## Pd-Fe compound PdFe₄ [C2/m]
r2SCAN results
calculated density: 8.705 g cm⁻³
mean nearest-neighbour distance: 2.509 Å
a-axis length: 9.229 Å
b lattice parameter: 2.953 Å
unit-cell edge length c: 6.527 Å
β (conventional cell): 135.0 °

## Li2PtH6 [Fm-3m], +1% uniaxial strain along [110]
HSE06 results
calculated density: 4.800 g cm⁻³
mean nearest-neighbour distance: 1.790 Å
shortest center-to-vertex distance in the H coordination polyhedron: 1.630 Å
distance from H to its farthest first-shell neighbor: 1.630 Å
average lateral strain: -0.187 %

## orthorhombic Sr₂Ge [Pnma]
r2SCAN results
calculated density: 4.071 g cm⁻³
mean nearest-neighbour distance: 3.208 Å
a-axis length: 8.158 Å
b lattice parameter: 5.169 Å
unit-cell edge length c: 9.592 Å
average distance from the Ge site to its 9 nearest neighbors: 3.417 Å
experiment: a = 8.13, b = 5.2, c = 9.58 Å (diffraction, on the paper's own axes)

## strontium copper cadmium fluoride SrCuCd₂F₈ [Cmmm]
r2SCAN results
calculated density: 4.759 g cm⁻³
mean nearest-neighbour distance: 2.132 Å
a-axis length: 7.145 Å
b lattice parameter: 7.460 Å
unit-cell edge length c: 6.913 Å
average distance from the Cd site to its 6 nearest neighbors: 2.246 Å

## Ni-Cd compound NiCd₈ [I4/mmm]
PBEsol results
calculated density: 9.228 g cm⁻³
mean nearest-neighbour distance: 2.909 Å
a-axis length: 9.049 Å
unit-cell edge length c: 4.211 Å
average distance from the Cd site to its 12 nearest neighbors: 3.014 Å

## Ca₂HgO₂Cl₂ [C2/m]
r2SCAN results
calculated density: 4.571 g cm⁻³
mean nearest-neighbour distance: 2.378 Å
a-axis length: 12.14 Å
b lattice parameter: 3.631 Å
unit-cell edge length c: 8.022 Å
β (conventional cell): 128.0 °

## Lu-In compound LuIn₃ [Pm3̄m]
PBEsol results
calculated density: 9.337 g cm⁻³
mean nearest-neighbour distance: 3.197 Å
a-axis length: 4.521 Å
average distance from the Lu site to its 12 nearest neighbors: 3.197 Å
experiment: a = 4.553 Å (diffraction)

## Ir-Pt compound Ir₆Pt [C2/m]
r2SCAN results
calculated density: 22.29 g cm⁻³
mean nearest-neighbour distance: 2.689 Å
a-axis length: 8.627 Å
b lattice parameter: 3.853 Å
unit-cell edge length c: 6.107 Å
β (conventional cell): 98.16 °

## Rh-Ru compound Rh₄Ru₅ [I4/mmm]
r2SCAN results
calculated density: 12.39 g cm⁻³
mean nearest-neighbour distance: 2.652 Å
a-axis length: 8.051 Å
unit-cell edge length c: 3.791 Å
average distance from the Ru site to its 12 nearest neighbors: 2.678 Å

## MgGa2O4 [Cmce]
HSE06 results
calculated density: 4.955 g cm⁻³
mean nearest-neighbour distance: 1.878 Å
a-axis length: 5.645 Å
b lattice parameter: 10.74 Å
unit-cell edge length c: 5.034 Å
average distance from the Ga site to its 4 nearest neighbors: 1.861 Å
experiment: MgGa2O4 (spinel, Fd-3m): density = 5.298 g/cm³ (X-ray density)

## BiPO₄ [Cmcm]
r2SCAN results
calculated density: 5.905 g cm⁻³
mean nearest-neighbour distance: 1.668 Å
a-axis length: 5.427 Å
b lattice parameter: 8.166 Å
unit-cell edge length c: 7.715 Å
average distance from the P site to its 4 nearest neighbors: 1.541 Å
experiment: BiPO4 (P21/m): density = 6.323 g/cm³

## gallium indium nitride Ga₅InN₆ [P2/m]
r2SCAN results
calculated density: 7.582 g cm⁻³
mean nearest-neighbour distance: 2.109 Å
a-axis length: 5.285 Å
b lattice parameter: 3.041 Å
unit-cell edge length c: 7.460 Å
β (conventional cell): 90.05 °

## NbW2MoS8 [P3m1]
r2SCAN+rVV10 results
calculated density: 6.103 g cm⁻³
mean nearest-neighbour distance: 2.422 Å
a-axis length: 3.212 Å
unit-cell edge length c: 24.77 Å
average distance from the S site to its 3 nearest neighbors: 2.422 Å

## strontium fluoride SrF₂ [P4/nmm]
HSE06 results
calculated density: 4.536 g cm⁻³
mean nearest-neighbour distance: 2.434 Å
a-axis length: 3.830 Å
unit-cell edge length c: 6.269 Å
average distance from the Sr site to its 9 nearest neighbors: 2.611 Å
experiment: SrF2 (fluorite, Fm-3m): density = 4.24 g/cm³

## molybdenum sulfide MoS₂ [R3̄m]
r2SCAN+D3(BJ) results
calculated density: 5.002 g cm⁻³
mean nearest-neighbour distance: 2.416 Å
a-axis length: 3.186 Å
unit-cell edge length c: 18.13 Å
average distance from the Mo site to its 6 nearest neighbors: 2.416 Å
experiment: MoS2 (hexagonal, P63/mmc): density = 5060 kg/m³ (298 K)

## MgZn3Se2Te2 [Cmm2]
r2SCAN results
calculated density: 4.946 g cm⁻³
mean nearest-neighbour distance: 2.541 Å
a-axis length: 8.424 Å
b lattice parameter: 8.493 Å
unit-cell edge length c: 5.947 Å
average distance from the Zn site to its 4 nearest neighbors: 2.565 Å

## Ne [P6₃/mmc]
HSE06+D3 results
remark: doubtful: two programs disagree under rVV10
calculated density: 1.827 g cm⁻³
mean nearest-neighbour distance: 2.957 Å
a-axis length: 2.963 Å
unit-cell edge length c: 4.824 Å
average distance from the Ne site to its 12 nearest neighbors: 2.960 Å
experiment: Ne (solid, Fm-3m): density = 1.434 g/cm³ (solid at melting point)

## indium phosphide In₄P [P3̄m1]
PBEsol results
calculated density: 6.710 g cm⁻³
mean nearest-neighbour distance: 2.851 Å
a-axis length: 3.798 Å
unit-cell edge length c: 9.713 Å
average distance from the P site to its 12 nearest neighbors: 3.242 Å

## vanadium oxide V₂O₅ [I4/mmm]
r2SCAN results
calculated density: 3.709 g cm⁻³
mean nearest-neighbour distance: 1.725 Å
a-axis length: 19.16 Å
unit-cell edge length c: 3.547 Å
V-site bond distance averaged over the first neighbor shell: 1.858 Å
experiment: V2O5 (Pmmn): density = 3.357 g/cm³

## MgSn2O3 [P4mm]
rev-vdW-DF2 results
calculated density: 4.773 g cm⁻³
mean nearest-neighbour distance: 2.116 Å
a-axis length: 3.870 Å
unit-cell edge length c: 14.39 Å
average distance from the Mg site to its 4 nearest neighbors: 1.993 Å

## Pt-Zr compound Pt₈Zr [I4/mmm]
r2SCAN results
calculated density: 19.34 g cm⁻³
mean nearest-neighbour distance: 2.797 Å
a-axis length: 8.449 Å
unit-cell edge length c: 3.974 Å
average distance from the Zr site to its 12 nearest neighbors: 2.801 Å
experiment: a = 8.413, c = 3.955 Å (polycrystal, X-ray diffraction at room temperature)

## Ti-Co-Zn-Al compound Ti₂Co₄ZnAl [P4/mmm]
r2SCAN results
calculated density: 7.340 g cm⁻³
mean nearest-neighbour distance: 2.490 Å
a-axis length: 3.992 Å
unit-cell edge length c: 6.018 Å
average distance from the Zn site to its 8 nearest neighbors: 2.518 Å

## MgSc2HfO [P4/mmm]
r2SCAN results
calculated density: 5.779 g cm⁻³
mean nearest-neighbour distance: 2.407 Å
a-axis length: 4.488 Å

## α-Ti
r2SCAN results
calculated density: 4.592 g cm⁻³
mean nearest-neighbour distance: 2.871 Å
a-axis length: 2.937 Å
unit-cell edge length c: 4.635 Å
average distance from the Ti site to its 12 nearest neighbors: 2.904 Å
experiment: density = 4.5 g/cm³ (α, hexagonal), a = 2.95, c = 4.72 Å (α, hcp, phase stable below 880 C)

## CTe₂ [P4₂/mnm]
r2SCAN+D3(BJ) results
calculated density: 4.069 g cm⁻³
mean nearest-neighbour distance: 1.900 Å
a-axis length: 5.980 Å
unit-cell edge length c: 6.099 Å
Te-site bond distance averaged over the first neighbor shell: 1.900 Å

## Ge₈S₃Se₄Te [P4/mmm]
r2SCAN results
calculated density: 5.324 g cm⁻³
mean nearest-neighbour distance: 2.710 Å
a-axis length: 3.956 Å
unit-cell edge length c: 22.33 Å
average distance from the Ge site to its 6 nearest neighbors: 2.796 Å

## bcc In
r2SCAN results
calculated density: 7.136 g cm⁻³
mean nearest-neighbour distance: 3.262 Å
a-axis length: 3.767 Å
average distance from the In site to its 8 nearest neighbors: 3.262 Å
experiment: In (face-centred tetragonal, I4/mmm): density = 7.31 g/cm³ (293 K)

## europium gold gallium germanide Eu₂Au₄GaGe₃ [P4̄m2]
PBEsol results
calculated density: 11.37 g cm⁻³
mean nearest-neighbour distance: 2.690 Å
a-axis length: 4.337 Å
unit-cell edge length c: 10.71 Å
average distance from the Eu site to its 16 nearest neighbors: 3.377 Å

## La-Rh-Al-In compound La₄Rh₄AlIn [C2/m]
r2SCAN results
calculated density: 8.073 g cm⁻³
mean nearest-neighbour distance: 2.738 Å
a-axis length: 9.895 Å
b lattice parameter: 6.031 Å
unit-cell edge length c: 7.647 Å
β (conventional cell): 91.34 °

## La-Ir-Ga compound LaIrGa₂ [Cmcm]
r2SCAN results
calculated density: 9.347 g cm⁻³
mean nearest-neighbour distance: 2.695 Å
a-axis length: 4.330 Å
b lattice parameter: 18.11 Å
unit-cell edge length c: 4.265 Å
average distance from the Ir site to its 5 nearest neighbors: 2.536 Å

## rhenium silicide Re₃Si [Fm3̄m]
PBEsol results
calculated density: 17.47 g cm⁻³
mean nearest-neighbour distance: 2.626 Å
a-axis length: 6.064 Å
average distance from the Re site to its 8 nearest neighbors: 2.626 Å

## scandium indium nitride Sc₅In₂N₇ [C2/m], C2/m order with 33% unlike pairs
r2SCAN results
calculated density: 5.540 g cm⁻³
mean nearest-neighbour distance: 2.245 Å
a-axis length: 10.68 Å
b lattice parameter: 3.224 Å
unit-cell edge length c: 9.680 Å
β (conventional cell): 96.20 °